Experimentally, unstrained Y2O3 (Ia-3) has a volume of 14.87 Å³/atom (diffraction). We ran HSE06 on A-type Y2O3 in P-3m1 (-2% uniaxial strain along [11-20]) and found that its cell volume per atom is 13.4 Å^3/atom.